Calculated properties

formula & symmetry & system & measured & method & remark & result \\
\hline
MgCd$_2$Se$_3$ & C2/m, monoclinic & - & - & SevenNet-0+D3(BJ) (machine-learned potential) & - & volume 21.9 Å³/atom \\
MnIn2SnO6 & R-3 & - & - & vdW-DF2 & not the ground state & average DOS within approximately ±0.4 eV of the Fermi level 0.163 states/eV per atom; spin polarization near E$_F$ 94.16 %; maximum atom-resolved spin moment 4.429 Bohr magnetons \\
MgHgZn$_2$Se$_2$S$_2$ & Cm, monoclinic & - & - & r2SCAN & - & polycrystalline transverse sound velocity 2.076 km/s; Debye temperature from elastic constants 242.3 K \\
La$_2$Pd$_4$Ge$_3$Si & P$\bar{4}$m2, tetragonal & neutral vacant Ge site (Va$_\text{Ge}$) (5-fold site), 30-atom host supercell & - & r2SCAN & - & average DOS within approximately ±0.4 eV of the Fermi level 0.515 states/eV per atom \\
GaAl$_5$PAs$_5$ & Pmm2, orthorhombic & Ge incorporated on the P sublattice (Ge$_\text{P}$), sublattice concentration 1/4 & - & HSE06 & - & computed widest gap in the density of states around E$_F$ 1.634 eV; computed ε(lowest unoccupied) − ε(highest occupied) 0.000 eV \\
Na2GeSe3 & P21/c & P substituting for Se (site 2 of 3), 1 in 12 & - & r2SCAN+D3(BJ) & doubtful: it includes the strain energy of another functional's geometry & substitutional energy 2.37 eV \\
Ti$_3$Pd$_5$ & P4/mmm, tetragonal & - & - & MS-B86bl & - & average DOS within approximately ±0.4 eV of the Fermi level 0.680 states/eV per atom \\
Sn$_2$Ge$_5$Si$_5$ & P$\bar{4}$m2, tetragonal & Ga incorporated on the Sn sublattice (Ga$_\text{Sn}$), sublattice concentration 1/4 & - & PET-OMat-S (machine-learned potential) & - & substitutional energy -0.10 eV \\
Cu$_2$HfSSe$_2$ & C2/m, monoclinic & - & - & PET-MAD-S 1.6+D3(BJ) (machine-learned potential) & - & volume 19.7 Å³/atom \\
MnCo2 & Cmcm & (010) surface, 6.3 Å film & - & PBEsol+DMFT & - & maximum dynamically screened moment of a d shell in the paramagnetic state 1.457 Bohr magnetons; highest instantaneous on-site magnetic moment of the d electrons 2.522 Bohr magnetons; ratio of the quasiparticle effective mass to the band mass 2.199 \\
alpha-PbO2-type germanium oxide & Pbcn, orthorhombic & Pb incorporated on the Ge sublattice (Pb$_\text{Ge}$), sublattice concentration 1/8 & undoped GeO2 (rutile, P42/mnm): band gap 4.68 eV (10 K, optical absorption) & HSE06 & - & computed widest gap in the density of states around E$_F$ 3.280 eV; computed ε(lowest unoccupied) − ε(highest occupied) 3.280 eV \\
(100)-oriented Ti$_2$MoAl$_3$ surface & Cmmm, orthorhombic & d$_{slab}$ = 8.1 Å & - & r2SCAN & - & average DOS within approximately ±0.2 eV of the Fermi level 0.558 states/eV per atom \\
Sc3Ti2TaN6 & C2/m & V substituting for Ti, 1 in 6 & - & HSE12 & doubtful & maximum atom-resolved spin moment 1.921 Bohr magnetons \\
Pt$_2$Zn$_4$AlSi & - & (11$\bar{2}$0) slab, approximately 10 Å thick, indexed in the unit cell of the ordered structure & - & HSE06 & - & E$_{vac}$ − E$_F$ 4.77 eV \\
CuAg$_{2}$PTe$_{4}$ & I$\bar{4}$ & neutral Kr interstitial, 32-atom cell, from the pure elements & - & HSE06 & doubtful: it includes the strain energy of another functional's geometry & E$_f$ 2.32 eV \\
TiV3In2C2 & P3m1 & Zr substituting for Ti, 1 in 4 & - & HSE06 & - & average DOS within approximately ±0.4 eV of the Fermi level 0.413 states/eV per atom \\
uranium nitride chloride (UNCl) & P4/nmm, tetragonal & - & - & HSE06 & - & maximum atom-resolved spin moment 1.576 Bohr magnetons \\
(11$\bar{2}$0)-oriented CaYCu$_2$Ge$_2$ surface & P$\bar{3}$m1, trigonal & d$_{slab}$ = 8.4 Å & - & WC & - & E$_{vac}$ − E$_F$ 3.62 eV \\
Pt2B & Fddd & (010) surface, 8.6 Å film & - & r2SCAN+SOC & doubtful: it includes the strain energy of another functional's geometry & γ$_{surf}$ 1.56 J/m² \\
Pt$_{12}$GaSn$_3$ & P4/mmm, tetragonal & neutral antisite Ga on the Pt sublattice (Ga$_\text{Pt}$) (site 3 of 5), 32-atom simulation cell, with respect to the elemental phases & - & r2SCAN & - & E$_f$ 0.79 eV \\
VIr$_2$Al$_8$ & Immm, orthorhombic & Ge incorporated on the Al sublattice (Ge$_\text{Al}$) (next to 7 Al, 3 Ir and 1 V), sublattice concentration 1/32 & - & HSE06 & - & average DOS within approximately ±0.4 eV of the Fermi level 0.109 states/eV per atom \\
Ti$_2$TaMn & P4/mmm, tetragonal & Mo incorporated on the Ti sublattice (Mo$_\text{Ti}$), sublattice concentration 1/16 & - & BEEF-vdW & doubtful: it includes the strain energy of another functional's geometry & substitutional energy 0.11 eV \\
(111)-oriented CuSn$_2$ surface & Fm$\bar{3}$m, cubic & d$_{slab}$ = 18.5 Å & - & PBEsol & - & E$_{vac}$ − E$_F$ 4.24 eV \\
Mo2SeTe3 & Cm & sheet, 3 layers & - & rSCAN & - & computed minimum direct energy gap 0.708 eV \\
GdCdGa & P31m, trigonal & Li incorporated on the Ga sublattice (Li$_\text{Ga}$) (next to 6 Cd and 3 Gd), sublattice concentration 1/9 & - & PBEsol & - & average DOS within approximately ±0.4 eV of the Fermi level 0.607 states/eV per atom; spin polarization near E$_F$ -37.87 %; total magnetic moment per cell 63.92 Bohr magnetons; maximum atom-resolved spin moment 7.035 Bohr magnetons \\
Cd$_3$ZnSn$_2$O$_8$ & Imm2, orthorhombic & neutral antisite Cd on the Sn sublattice (Cd$_\text{Sn}$), 28-atom host supercell & - & HSE06 & - & computed widest gap in the density of states around E$_F$ 1.399 eV; computed ε(lowest unoccupied) − ε(highest occupied) 0.000 eV; total magnetic moment per cell 2 Bohr magnetons; maximum atom-resolved spin moment 0.383 Bohr magnetons \\
La$_4$NiGa$_3$ & Pmm2, orthorhombic & neutral vacant La site (Va$_\text{La}$) (17-fold site), 32-atom simulation cell, with respect to the elemental phases & - & vdW-DF2 & doubtful: it includes the strain energy of another functional's geometry & E$_f$ 1.78 eV \\
BaPt$_4$Si$_4$ & - & (100) slab, ≈13-Å-thick layer with the outermost Pt substituted by Cu, indices in the ordered crystal's lattice basis & - & PBEsol & - & E$_{vac}$ − E$_F$ 4.11 eV \\
Hf$_3$Ti$_2$S$_2$Se$_8$ & P3m1, trigonal & - & - & r2SCAN+D3(BJ) & - & a 3.651 Å; length of lattice vector c 30.33 Å \\
Sr$_2$Bi$_2$O$_2$Te$_3$ & C2/m, monoclinic & - & - & vdW-DF2 & doubtful: it includes the strain energy of another functional's geometry & enthalpy of formation -1.47 eV atom⁻¹ \\
Mn$_2$CoGe & P4/mmm, tetragonal & neutral interstitial N atom (N$_\text{i}$), 32-atom host supercell & - & r2SCAN & - & average DOS within approximately ±0.4 eV of the Fermi level 0.608 states/eV per atom; spin polarization near E$_F$ -22.72 %; total magnetic moment per cell 52.13 Bohr magnetons; maximum atom-resolved spin moment 2.957 Bohr magnetons \\
(10$\bar{1}$0)-oriented MgLaIr$_2$Ge$_2$ surface & P$\bar{3}$m1, trigonal & d$_{slab}$ = 15.0 Å & - & rMS-RPBEl & doubtful: it includes the strain energy of another functional's geometry & γ$_{surf}$ 1.53 J/m² \\